Relaxed structures from a DFT study of interstitial Pt in LiTaO3 (R3c)

They can include metastable forms and reference structures, such as a clean host or a free molecule. Learned potentials proposed many of the starting structures, and made any amorphous part.

A periodic cell (Li16O48PtTa16, charge +5, atomic moments summing to 0.9 μB), relaxed in r2SCAN with forces of up to 0.12 eV/Å left:
81
Lattice="5.1374 -8.8982 0 -5.1374 -8.8982 0 -5.1374 -2.9661 -9.201" pbc="T T T"
Li -7.647 -16.377 -9.174
Li -5.143 -11.869 -9.109
Ta -5.121 -5.908 -8.954
Ta -7.617 -10.403 -8.451
Ta -5.181 -14.745 -8.44
Ta -2.647 -10.45 -8.437
O -4.218 -19.51 -7.485
O -4.111 -16.118 -7.467
O -1.98 -8.834 -7.476
Li -5.154 -17.775 -7.44
O -6.785 -15.034 -7.415
O -1.552 -14.992 -7.426
O -4.502 -13.276 -7.444
O -6.704 -11.717 -7.432
O -1.599 -11.713 -7.406
O -4.249 -10.592 -7.433
O -7.064 -8.864 -7.416
O -4.246 -7.199 -7.424
O -4.491 -4.509 -7.45
Li -7.67 -13.329 -6.846
Li -2.648 -13.322 -6.847
Li -5.154 -8.963 -6.824
Ta -2.724 -16.394 -6.156
Ta 0.014 -11.674 -6.187
Pt -5.154 -5.933 -6.227
Ta -5.148 -11.871 -6.11
Ta -2.449 -7.518 -6.145
O -3.152 -14.788 -5.169
O -0.86 -13.365 -5.202
O -6.015 -7.479 -5.196
O -3.406 -5.906 -5.21
O -3.563 -17.688 -5.116
O -6.19 -13.164 -5.126
O -3.5 -12.12 -5.125
O -5.754 -10.323 -5.129
O -0.71 -10.324 -5.126
O -3.569 -8.694 -5.144
O -0.898 -7.577 -5.114
O -3.569 -3.195 -5.147
Li -2.626 -10.416 -4.563
Li -0.021 -5.875 -4.553
Li -2.525 -1.507 -4.543
Li -0.024 -14.845 -3.904
Ta -2.604 -13.385 -3.776
Ta -5.121 -8.888 -3.801
Ta -0.008 -8.897 -3.829
Ta -2.61 -4.43 -3.8
Li -5.16 -11.849 -3.006
O -1.67 -17.996 -2.903
O -4.234 -13.569 -2.859
O -1.905 -11.817 -2.913
O -4.122 -10.208 -2.871
O -1.654 -9.061 -2.852
O 0.662 -7.382 -2.853
O -1.583 -5.778 -2.893
O -1.966 -2.913 -2.869
O -1.57 -14.651 -2.78
O 0.918 -13.587 -2.791
O 0.955 -10.235 -2.844
O -4.533 -7.371 -2.783
Li -2.535 -16.309 -2.254
Li -0.026 -11.913 -2.254
Li -2.61 -7.381 -2.281
Ta 2.474 -10.357 -1.591
Ta -2.511 -10.322 -1.606
Ta 0.005 -6.012 -1.586
Ta -0.011 -14.835 -1.405
O -3.485 -11.786 -0.64
O -0.914 -10.581 -0.567
O 1.901 -8.833 -0.568
O -1.011 -7.281 -0.566
O -0.749 -4.434 -0.602
O -0.902 -1.575 -0.634
O -1.021 -16.136 -0.459
O -0.633 -13.298 -0.476
O 1.59 -11.665 -0.525
O -3.199 -8.898 -0.53
O -3.511 -6.15 -0.462
O 1.584 -6.133 -0.521
Li 0.017 -17.708 -0.032
Li 2.483 -13.362 -0.018

A periodic cell (Li16O48PtTa16, charge +6, atomic moments summing to 1.8 μB), relaxed in r2SCAN with forces of up to 0.11 eV/Å left:
81
Lattice="5.1374 -8.8982 0 -5.1374 -8.8982 0 -5.1374 -2.9661 -9.201" pbc="T T T"
Ta -7.611 -10.347 -8.539
Ta -2.649 -10.313 -8.537
Ta -5.16 -6.041 -8.541
Ta -5.14 -14.829 -8.329
O -4.245 -19.38 -7.591
O -1.65 -11.78 -7.589
O -4.387 -4.443 -7.587
O -1.592 -15.035 -7.461
O -6.736 -11.66 -7.463
O -4.239 -10.571 -7.51
O -1.947 -8.897 -7.47
O -7.033 -8.842 -7.51
O -4.137 -7.286 -7.513
O -4.115 -16.148 -7.425
O -6.791 -15.058 -7.425
O -4.505 -13.284 -7.426
Li -5.166 -17.708 -7.011
Li -7.62 -13.364 -7.007
Li -2.626 -13.414 -7.019
Li -5.135 -8.895 -6.811
Ta 0 -11.87 -6.723
Ta -2.511 -16.395 -6.195
Ta -5.108 -11.773 -6.195
Ta -2.666 -7.431 -6.192
O -3.562 -17.661 -5.162
O -3.184 -14.785 -5.216
O -6.157 -13.165 -5.216
O -0.911 -13.118 -5.18
O -0.639 -10.458 -5.175
O -5.769 -10.315 -5.178
O -3.595 -8.737 -5.18
O -6.056 -7.638 -5.172
O -0.94 -7.65 -5.209
O -3.24 -5.882 -5.166
O -3.603 -3.121 -5.181
O -3.491 -12.048 -5.149
Li -5.138 -14.829 -4.889
Li -7.622 -10.346 -4.578
Li -2.651 -10.325 -4.579
Li -5.147 -6.022 -4.581
Pt -0.004 -11.865 -3.976
Ta -2.726 -13.455 -3.939
Ta -0.012 -8.718 -3.932
Ta -2.403 -4.529 -3.937
Ta -5.141 -8.894 -3.843
O 0.84 -13.336 -2.959
O -1.696 -11.859 -2.952
O -1.655 -18.059 -2.877
O -1.547 -14.577 -2.899
O -4.263 -13.528 -2.89
O 0.852 -10.4 -2.949
O -4.08 -10.197 -2.88
O -1.582 -9.177 -2.902
O -4.535 -7.322 -2.89
O 0.696 -7.35 -2.889
O -1.573 -5.827 -2.893
O -2.02 -2.941 -2.909
Li -2.526 -16.354 -2.296
Li -5.115 -11.805 -2.301
Li -2.631 -7.423 -2.303
Li 0.01 -11.848 -1.628
Ta -0.003 -5.935 -1.568
Ta -0.04 -14.835 -1.516
Ta 2.588 -10.411 -1.514
Ta -2.556 -10.348 -1.515
O -3.576 -11.731 -0.661
O 1.899 -8.839 -0.659
O -3.472 -6.129 -0.653
O -1.03 -16.147 -0.615
Li -5.14 -8.897 -0.64
O -3.198 -8.841 -0.602
O -0.97 -7.285 -0.608
O 1.644 -6.093 -0.602
O -0.691 -4.425 -0.609
O -0.922 -1.712 -0.601
O -0.602 -13.3 -0.526
O 1.55 -11.671 -0.519
O -0.947 -10.62 -0.515
Li -2.528 -13.296 -0.009
Li 2.502 -13.334 -0.013
Li 0.02 -8.957 -0.016

A periodic cell (Li16O48PtTa16, charge -2), relaxed in r2SCAN with forces of up to 0.29 eV/Å left:
81
Lattice="5.1374 -8.8982 0 -5.1374 -8.8982 0 -5.1374 -2.9661 -9.201" pbc="T T T"
Li -5.202 -11.811 -9.151
Li -2.635 -7.344 -9.19
Li 0.006 -11.796 -9.027
Ta -2.593 -10.277 -8.494
Ta -5.164 -14.86 -8.446
Ta -7.741 -10.453 -8.413
Ta -5.192 -5.834 -8.345
Li -2.735 -13.009 -8.248
O -1.787 -15.553 -7.862
O -4.215 -19.521 -7.453
O -4.482 -13.311 -7.496
O -6.649 -11.747 -7.507
O -1.531 -11.527 -7.544
O -4.2 -10.568 -7.466
O -1.962 -8.762 -7.499
O -4.297 -4.295 -7.533
O -4.265 -16.199 -7.398
O -6.81 -14.997 -7.448
O -4.189 -7.211 -7.414
O -7.058 -9.082 -7.283
Li -7.665 -13.274 -6.837
Li -0.083 -9.045 -6.82
Li -5.149 -8.899 -6.784
Pt -1.783 -14.007 -6.38
Ta -2.622 -16.463 -6.193
Ta -0.101 -12.024 -6.09
Ta -5.082 -11.881 -6.135
Ta -2.597 -7.382 -6.143
O -0.692 -10.267 -5.274
O -3.609 -17.73 -5.155
O -6.088 -13.213 -5.184
O -5.772 -10.372 -5.154
O -3.589 -8.73 -5.164
O -6.107 -7.723 -5.156
O -3.392 -3.213 -5.221
O -3.309 -14.952 -5.051
O -3.518 -11.975 -5.077
O -0.972 -7.594 -5.136
O -3.25 -5.887 -5.124
Li -7.708 -10.418 -4.847
Li -0.009 -14.923 -4.468
Li -2.563 -10.337 -4.506
Li 0.003 -5.916 -4.445
O -0.55 -12.63 -4.303
Ta -2.439 -13.345 -3.959
Ta -0.064 -8.933 -3.889
Ta -2.554 -4.416 -3.887
Ta -5.144 -8.909 -3.831
O -1.677 -17.954 -2.851
O -1.464 -14.679 -2.913
O -4.156 -13.629 -2.923
O 0.943 -10.266 -2.869
O -1.693 -9.143 -2.889
O 0.633 -7.457 -2.867
O -4.471 -7.366 -2.876
O -1.52 -5.776 -2.927
O -4.218 -10.21 -2.808
O -1.871 -2.907 -2.85
O 1.109 -13.57 -2.707
O -2.131 -11.828 -2.704
Li -0.105 -11.935 -2.533
Li -2.579 -16.234 -2.347
Li -5.015 -11.968 -2.224
Li -2.514 -7.417 -2.171
Ta 2.533 -10.377 -1.665
Ta 0.017 -5.893 -1.611
Ta 0.031 -14.831 -1.526
Ta -2.597 -10.396 -1.497
O -0.53 -4.338 -0.695
O -0.996 -16.138 -0.591
O -0.664 -13.294 -0.579
O -3.259 -8.791 -0.618
O -1.02 -7.2 -0.586
O 1.681 -6.101 -0.624
O -3.635 -11.63 -0.473
O 1.555 -11.636 -0.529
O -0.969 -10.561 -0.508
O 1.906 -8.87 -0.535
O -3.493 -6.106 -0.491
O -1.067 -1.636 -0.437
Li -2.49 -4.403 -0.283

A periodic cell (Li38O114PtTa38, charge -2), relaxed in r2SCAN:
191
Lattice="7.706 10.3812 4.6005 12.8434 -1.483 -4.6005 -5.1374 11.8642 -4.6005" pbc="T T T"
Li 7.712 10.396 -9.18
O 8.4 8.945 -7.555
O 6.194 10.542 -7.551
O 8.644 11.678 -7.532
Li 10.376 8.872 -6.962
Li 5.193 8.956 -6.869
Li 7.733 13.339 -6.882
Ta 10.342 5.994 -6.23
Ta 7.751 10.353 -6.215
Ta 10.304 14.844 -6.18
Ta 2.502 10.227 -6.136
O 4.331 10.11 -5.279
O 7.064 11.879 -5.257
O 1.934 12 -5.315
O 9.747 16.417 -5.321
O 12.2 3.016 -5.213
O 9.288 4.628 -5.237
O 6.807 5.722 -5.231
O 11.958 5.727 -5.213
O 4.507 7.427 -5.19
O 9.647 7.474 -5.221
O 6.785 9.021 -5.241
O 11.849 9.094 -5.159
O 9.382 10.194 -5.217
O 12.173 11.962 -5.22
O 4.176 13.522 -5.208
O 9.279 13.523 -5.213
O 6.813 14.627 -5.207
O 11.947 14.649 -5.221
O 11.832 18.009 -5.197
O -0.985 10.258 -5.09
Li 7.784 16.366 -4.876
Li 12.857 7.436 -4.702
Li 10.28 2.985 -4.598
Li 7.721 7.393 -4.56
Li 5.121 11.819 -4.633
Li 10.291 11.888 -4.598
Li 12.829 16.335 -4.557
Li 2.626 7.304 -4.515
Li 0.014 11.916 -4.55
O 2.028 9.629 -4.351
Ta 0.167 8.917 -4.005
Ta 12.861 4.428 -3.9
Ta 7.768 4.459 -3.902
Ta 5.175 8.913 -3.92
Ta 10.274 8.92 -3.891
Ta 2.551 13.304 -3.934
Ta 7.695 13.283 -3.904
Ta 12.832 13.343 -3.887
Ta -2.55 13.368 -3.89
Ta 15.42 17.786 -3.902
Ta 10.264 -0.006 -3.846
Ta 10.283 17.893 -3.793
O 8.566 17.087 -3.266
O 5.814 1.615 -2.96
O 6.225 7.552 -2.968
O 8.719 11.943 -2.959
O 6.027 13.106 -2.959
O 11.149 19.452 -3.012
O 8.685 -0.198 -2.874
O 10.958 1.543 -2.921
O 3.581 3.103 -2.923
O 8.74 3.123 -2.923
O 13.849 3.123 -2.908
O 6.087 4.269 -2.941
O 11.233 4.264 -2.897
O 3.228 5.951 -2.92
O 8.395 5.977 -2.921
O 13.526 5.964 -2.899
O 1.089 7.56 -2.943
O 11.275 7.562 -2.927
O -1.582 8.638 -2.907
O 8.65 8.711 -2.899
O 13.782 8.706 -2.934
O 5.815 10.427 -2.931
O 10.959 10.413 -2.901
O 16.079 10.424 -2.919
O 3.559 11.997 -2.949
O 13.856 12.039 -2.934
O -1.591 12.088 -2.88
O 0.924 13.146 -2.926
O 16.317 13.139 -2.944
O 11.179 13.154 -2.925
O -1.902 14.908 -2.949
O 3.198 14.87 -2.937
O 13.492 14.884 -2.925
O 6.066 16.439 -2.865
O 1.006 16.466 -2.918
O 11.295 16.516 -2.905
O 16.444 16.478 -2.945
O 3.475 17.597 -2.93
O 13.795 17.594 -2.913
O 3.67 8.613 -2.802
O 0.466 10.456 -2.784
O 8.335 14.644 -2.77
Li 2.523 10.307 -2.629
Li 7.703 1.404 -2.257
Li 0.024 5.959 -2.339
Li 5.166 5.954 -2.307
Li 12.885 10.418 -2.281
Li 0.008 14.826 -2.268
Li 5.08 14.781 -2.272
Li 15.444 14.852 -2.259
Li 10.275 5.94 -2.24
Li 15.461 5.883 -2.218
Li 7.698 10.36 -2.243
Li 10.288 14.849 -2.247
Pt 8.537 18.625 -1.806
Ta 12.862 7.433 -1.696
Ta 0.004 2.958 -1.579
Ta 5.168 3.007 -1.591
Ta 10.301 2.951 -1.591
Ta 2.591 7.412 -1.571
Ta 7.703 7.414 -1.595
Ta 17.976 7.431 -1.573
Ta 0.022 11.87 -1.56
Ta 5.132 11.858 -1.606
Ta 10.258 11.854 -1.605
Ta 15.44 11.884 -1.593
Ta 7.675 16.171 -1.612
Ta 2.577 16.285 -1.594
Ta 12.858 16.304 -1.58
Ta 5.179 20.778 -1.562
O 1.925 0.088 -0.65
O 17.362 8.995 -0.653
O 14.401 10.566 -0.686
O 11.94 11.699 -0.667
O 4.162 1.668 -0.63
O 1.656 2.79 -0.635
O 6.802 2.803 -0.621
O 4.506 4.522 -0.639
O 9.66 4.503 -0.63
O 1.598 6.072 -0.602
O 6.723 6.085 -0.621
O 11.858 6.164 -0.582
O 4.242 7.203 -0.595
O 9.353 7.193 -0.628
O 1.929 8.94 -0.621
O 7.064 8.944 -0.622
O 12.221 8.92 -0.583
O 4.16 10.525 -0.61
O 9.277 10.528 -0.623
O 19.571 10.547 -0.622
O 1.653 11.704 -0.57
O 6.782 11.654 -0.641
O 17.071 11.67 -0.61
O 9.633 13.335 -0.588
O 4.469 13.366 -0.634
O 14.787 13.402 -0.628
O 6.675 14.876 -0.613
O 1.567 14.989 -0.62
O 11.844 14.981 -0.628
O 9.342 15.986 -0.631
O 4.217 16.084 -0.619
O 1.939 17.84 -0.627
O 4.14 19.446 -0.646
O 1.651 20.564 -0.622
O 14.418 7.241 -0.522
O 6.98 17.675 -0.49
Li 7.723 4.436 0.045
Li 2.61 4.453 0.046
Li 5.157 8.886 0.031
Li 10.251 8.882 0.025
Li 7.716 13.299 0.024
Li 2.57 13.372 0.045
Li 12.875 13.402 0.034
Li 15.432 8.962 0.096
Li 5.129 17.814 0.059
Ta 5.16 5.941 0.72
Ta 10.263 5.905 0.722
Ta 2.615 10.397 0.68
Ta 7.709 10.377 0.721
Ta 12.851 10.495 0.682
Ta 5.146 14.812 0.724
Ta 10.271 14.805 0.729
Li 12.655 7.761 0.928
O 3.511 5.714 1.646
O 10.884 7.491 1.645
O 13.939 9.242 1.589
O 5.792 7.471 1.694
O 3.568 9.062 1.688
O 8.707 9.082 1.688
O 6.058 10.182 1.667
O 11.231 10.187 1.684
O 8.35 11.925 1.664
O 6.122 13.482 1.699
O 8.618 14.63 1.678
O 5.784 16.307 1.708
Li 7.726 7.426 2.344
Li 10.282 11.864 2.348
Li 5.151 11.851 2.381

A periodic cell (Li38O114PtTa38, charge -2), relaxed in r2SCAN:
191
Lattice="7.706 10.3812 4.6005 12.8434 -1.483 -4.6005 -5.1374 11.8642 -4.6005" pbc="T T T"
Li 7.685 10.411 -9.172
O 8.603 11.665 -7.561
O 8.386 8.975 -7.506
O 6.142 10.555 -7.523
Li 5.159 8.91 -6.853
Li 10.297 8.912 -6.841
Li 7.681 13.351 -6.826
Ta 10.258 5.97 -6.19
Ta 2.571 10.4 -6.191
Ta 7.732 10.411 -6.184
Ta 10.286 14.864 -6.136
O 4.573 7.56 -5.305
O 12.239 3.031 -5.208
O 9.284 4.61 -5.229
O 6.786 5.751 -5.203
O 11.879 5.774 -5.183
O 9.621 7.494 -5.225
O 1.581 9.058 -5.221
O 6.738 9.113 -5.215
O 11.846 9.083 -5.24
O -0.914 10.179 -5.239
O 4.232 10.219 -5.233
O 9.373 10.216 -5.22
O 1.919 11.884 -5.199
O 12.178 11.925 -5.203
O 7.08 11.955 -5.234
O 4.189 13.495 -5.206
O 9.286 13.527 -5.188
O 6.794 14.647 -5.226
O 11.923 14.66 -5.205
O 9.611 16.388 -5.192
O 11.84 17.966 -5.208
Li 2.608 7.405 -4.855
Li 12.89 7.438 -4.705
Li 10.299 2.958 -4.551
Li 7.7 7.459 -4.559
Li 0.013 11.85 -4.602
Li 5.164 11.893 -4.555
Li 7.698 16.337 -4.552
Li 12.885 16.341 -4.597
Li 10.279 11.886 -4.527
Ta 10.271 -0.01 -3.898
Ta 7.742 4.428 -3.915
Ta 12.812 4.53 -3.854
Ta 0.028 8.901 -3.858
Ta 10.29 8.929 -3.874
Ta 5.127 8.971 -3.883
Ta -2.578 13.286 -3.932
Ta 2.568 13.381 -3.918
Ta 7.714 13.373 -3.871
Ta 12.854 13.357 -3.897
Ta 10.269 17.816 -3.872
Ta 15.432 17.831 -3.881
O 3.249 6.411 -3.389
O 3.625 2.951 -3.127
O 6.154 7.613 -2.965
O 0.903 13.188 -2.954
O 8.618 -0.194 -2.927
O 5.809 1.507 -2.916
O 10.919 1.545 -2.936
O 8.725 3.117 -2.935
O 6.094 4.221 -2.927
O 11.145 4.286 -2.921
O 8.337 5.978 -2.925
O 13.495 6.016 -2.883
O 11.266 7.595 -2.907
O -1.646 8.713 -2.918
O 8.637 8.704 -2.927
O 13.743 8.718 -2.927
O 3.539 8.834 -2.867
O 0.638 10.466 -2.937
O 5.824 10.49 -2.943
O 10.918 10.454 -2.93
O 16.022 10.452 -2.947
O -1.567 12.023 -2.931
O 13.824 12.041 -2.906
O 3.581 12.056 -2.924
O 8.714 12.052 -2.905
O 6.065 13.19 -2.92
O 11.205 13.171 -2.912
O 16.327 13.163 -2.924
O -2.08 14.874 -2.924
O 3.173 14.919 -2.934
O 8.358 14.908 -2.93
O 13.486 14.902 -2.924
O 6.148 16.478 -2.937
O 11.263 16.5 -2.893
O 16.414 16.496 -2.893
O 3.539 17.624 -2.88
O 8.63 17.622 -2.9
O 13.78 17.624 -2.937
O 10.934 19.338 -2.914
O 13.751 3.187 -2.819
Li 5.183 5.947 -2.843
O 0.975 7.627 -2.84
Li -0.036 14.986 -2.753
O 1.058 16.758 -2.711
Li 7.701 1.508 -2.272
Li 10.252 5.959 -2.254
Li 7.729 10.404 -2.267
Li 12.823 10.407 -2.256
Li 15.404 14.829 -2.296
Li 5.114 14.867 -2.258
Li 0.001 5.963 -2.215
Li 15.411 5.957 -2.248
Li 2.549 10.403 -2.24
Li 10.267 14.849 -2.153
Li 7.707 19.294 -2.246
Ta 2.702 7.324 -1.674
Ta -0.068 2.987 -1.643
Ta 5.14 2.982 -1.612
Ta 10.286 2.968 -1.583
Ta 7.69 7.419 -1.597
Ta 12.839 7.446 -1.575
Ta 18.001 7.384 -1.602
Ta 15.418 11.838 -1.603
Ta 0.006 11.915 -1.587
Ta 5.136 11.902 -1.585
Ta 10.284 11.927 -1.556
Ta 2.524 16.34 -1.572
Ta 7.706 16.315 -1.566
Ta 12.866 16.345 -1.602
Ta 5.15 20.742 -1.598
Pt 3.346 4.755 -1.242
O 4.088 1.622 -0.678
O 1.576 2.674 -0.662
O 6.913 2.669 -0.743
O 11.951 11.639 -0.658
O 1.889 0.006 -0.622
O 9.616 4.495 -0.614
O 6.68 6.111 -0.628
O 11.842 6.108 -0.629
O 1.477 6.229 -0.564
O 9.338 7.205 -0.633
O 14.487 7.236 -0.607
O 1.975 8.963 -0.642
O 7.075 8.968 -0.644
O 12.181 8.96 -0.614
O 17.35 8.954 -0.627
O 14.416 10.535 -0.617
O 4.158 10.604 -0.59
O 9.284 10.564 -0.624
O 19.516 10.556 -0.643
O 1.644 11.686 -0.643
O 6.795 11.685 -0.629
O 17.052 11.672 -0.623
O 4.491 13.434 -0.636
O 9.678 13.432 -0.598
O 14.771 13.403 -0.64
O 1.603 14.99 -0.568
O 6.704 14.995 -0.62
O 11.878 15.072 -0.567
O 4.256 16.142 -0.614
O 9.33 16.076 -0.639
O 7.068 17.859 -0.604
O 4.16 19.439 -0.61
O 1.666 20.58 -0.617
O 4.266 7.469 -0.542
O 1.98 17.857 -0.519
Li 7.667 4.433 -0.005
Li 10.265 8.908 0.01
Li 15.429 8.906 0.001
Li 12.807 13.349 -0.002
Li 7.756 13.401 0.02
Li 5.149 17.815 0.011
O 4.994 4.012 0.109
Li 5.19 9.004 0.07
Li 2.588 13.331 0.054
Li 1.967 4.081 0.459
Ta 5.037 5.954 0.595
Ta 10.271 5.928 0.716
Ta 2.54 10.324 0.675
Ta 7.717 10.397 0.702
Ta 12.845 10.394 0.723
Ta 5.108 14.889 0.699
Ta 10.335 14.922 0.851
O 8.571 14.638 1.62
O 3.468 5.748 1.719
O 5.747 7.488 1.685
O 10.934 7.473 1.661
O 3.546 9.102 1.729
O 8.71 9.058 1.659
O 13.844 9.055 1.681
O 6.063 10.18 1.659
O 11.196 10.182 1.674
O 8.345 11.924 1.66
O 6.096 13.509 1.668
O 5.796 16.377 1.701
Li 7.668 7.405 2.252
Li 5.095 11.844 2.295
Li 10.279 11.873 2.281

A periodic cell (Li16O48PtTa16, charge +1, atomic moments summing to 0.9 μB), relaxed in r2SCAN with forces of up to 0.14 eV/Å left:
81
Lattice="5.1374 -8.8982 0 -5.1374 -8.8982 0 -5.1374 -2.9661 -9.201" pbc="T T T"
Li -0.049 -11.858 -9.136
Li -2.611 -7.404 -9.145
Ta -5.21 -14.837 -8.488
Ta -7.785 -10.32 -8.497
Ta -2.605 -10.35 -8.516
Ta -5.162 -5.889 -8.386
O -4.321 -19.423 -7.553
O -4.275 -10.546 -7.554
O -1.987 -8.815 -7.55
O -4.177 -16.111 -7.492
O -6.828 -15.013 -7.483
O -1.708 -14.942 -7.478
O -4.516 -13.278 -7.549
O -6.808 -11.686 -7.505
O -1.624 -11.662 -7.495
O -7.142 -8.816 -7.479
O -4.584 -4.331 -7.512
O -4.196 -7.226 -7.432
Li -0.107 -8.803 -6.957
Li -2.619 -13.273 -6.851
Li -2.664 -4.44 -6.905
Li -5.19 -8.882 -6.846
Ta -5.189 -11.854 -6.342
Ta -2.575 -16.195 -6.198
Ta -0.115 -11.748 -6.154
Ta -2.618 -7.431 -6.138
O -3.538 -3.522 -5.336
O -3.263 -14.711 -5.203
O -1.069 -13.107 -5.171
O -3.61 -12.048 -5.178
O -5.729 -10.345 -5.203
O -0.922 -10.268 -5.21
O -3.609 -8.738 -5.177
O -6.086 -7.589 -5.206
O -0.93 -7.613 -5.221
O -3.585 -17.391 -5.059
O -6.13 -13.101 -5.141
O -3.197 -5.966 -5.1
Pt 1.923 -10.47 -5.026
Li -0.005 -14.767 -4.564
Li -2.727 -10.376 -4.558
Li -0.037 -5.925 -4.597
Ta -2.617 -13.303 -3.865
Ta -5.222 -8.866 -3.876
Ta -0.124 -8.886 -3.873
Li -5.203 -11.812 -3.821
Ta -2.571 -4.458 -3.826
O -1.678 -17.967 -2.854
O -1.627 -14.637 -2.897
O -4.306 -13.45 -2.886
O 0.897 -13.507 -2.885
O -1.991 -11.779 -2.883
O -4.242 -10.263 -2.899
O 0.928 -10.241 -2.889
O -1.726 -9.06 -2.857
O 0.539 -7.37 -2.865
O -4.541 -7.344 -2.906
O -1.61 -5.803 -2.881
O -1.813 -2.983 -2.798
Li -2.637 -7.395 -2.266
Li 2.477 -7.411 -2.316
Li -0.068 -11.857 -2.22
Li -0.063 -2.981 -1.775
Ta -0.054 -14.819 -1.597
Ta -2.644 -10.355 -1.558
Ta 2.552 -10.382 -1.573
Ta -0.055 -5.91 -1.559
O -1.035 -16.13 -0.601
O -0.691 -13.28 -0.609
O 1.507 -11.678 -0.612
O -0.999 -10.566 -0.597
O -3.28 -8.815 -0.607
O 1.897 -8.845 -0.619
O -1.054 -7.215 -0.565
O -3.539 -6.097 -0.611
O 1.615 -6.116 -0.635
O -0.974 -1.686 -0.565
O -3.632 -11.673 -0.548
O -0.671 -4.39 -0.54
Li -0.037 -8.879 -0.131
Li 2.521 -13.299 -0.002

A periodic cell (Li16O48PtTa16, charge +6, net moment 2 μB), relaxed in HSE06 with forces of up to 0.19 eV/Å left:
81
Lattice="5.1374 -8.8982 0 -5.1374 -8.8982 0 -5.1374 -2.9661 -9.201" pbc="T T T"
Ta -5.213 -6.055 -8.571
Ta -5.077 -14.836 -8.519
Ta -2.61 -10.46 -8.522
Ta -7.794 -10.358 -8.403
O -6.77 -15.06 -7.551
O -1.559 -11.749 -7.558
O -4.243 -10.676 -7.555
O -1.938 -8.907 -7.586
O -4.135 -16.171 -7.516
O -1.663 -15.079 -7.521
O -4.502 -13.346 -7.466
O -6.793 -11.753 -7.483
O -7.066 -8.891 -7.464
O -4.186 -7.325 -7.524
O -4.498 -4.518 -7.528
O -4.252 -19.493 -7.4
Li -5.179 -17.787 -7.064
Li -2.574 -13.378 -7.062
Li -5.123 -8.993 -6.991
Li -2.578 -4.533 -6.842
Ta -2.543 -7.413 -6.443
Ta -2.585 -16.324 -6.272
Ta 0.022 -12.097 -6.347
Ta -5.308 -11.878 -6.301
O -3.578 -17.674 -5.238
O -3.256 -14.803 -5.242
O -6.148 -13.183 -5.207
O -1.105 -13.164 -5.222
O -3.458 -11.885 -5.161
O -5.733 -10.355 -5.215
O -0.916 -10.431 -5.161
O -3.48 -8.849 -5.174
O -0.987 -7.763 -5.231
O -6.074 -7.609 -5.214
O -3.143 -6.03 -5.212
O -3.571 -3.291 -5.224
Li -0.091 -5.945 -4.702
Li -5.081 -5.9 -4.635
Li -2.587 -1.615 -4.633
Pt -2.591 -10.407 -4.275
Ta -2.615 -13.583 -3.894
Ta -5.288 -8.813 -3.943
Ta 0.157 -8.834 -3.935
Li -2.564 -7.394 -3.889
Ta -2.595 -4.492 -3.884
O -1.992 -11.791 -2.993
O -4.069 -10.258 -3
O 0.959 -10.248 -2.951
O -1.742 -9.134 -3.012
O -1.646 -18.039 -2.905
O -1.588 -14.737 -2.906
O -4.235 -13.597 -2.924
O 0.902 -13.644 -2.943
O -4.419 -7.438 -2.92
O 0.641 -7.399 -2.906
O -1.629 -5.891 -2.935
O -1.977 -2.962 -2.943
Li 0.023 -11.93 -2.38
Li -0.055 -3.033 -2.404
Li 2.563 -7.465 -2.158
Li -2.657 -7.416 -1.829
Ta -0.015 -14.859 -1.574
Ta 2.548 -10.438 -1.611
Ta -0.06 -6 -1.58
Ta -2.59 -10.406 -1.377
O -1.049 -16.165 -0.657
O 1.938 -8.905 -0.651
O -0.621 -13.311 -0.649
O -3.558 -11.776 -0.593
O 1.547 -11.732 -0.621
O -0.925 -10.568 -0.583
O -1.092 -7.275 -0.593
O 1.569 -6.223 -0.631
O -0.695 -4.45 -0.642
O -0.937 -1.773 -0.647
O -3.27 -8.886 -0.547
O -3.541 -6.2 -0.547
Li -2.554 -13.478 -0.2
Li 0.02 -8.861 -0.074
Li 5.02 -8.928 -0.144
Li -2.62 -4.493 -0.142
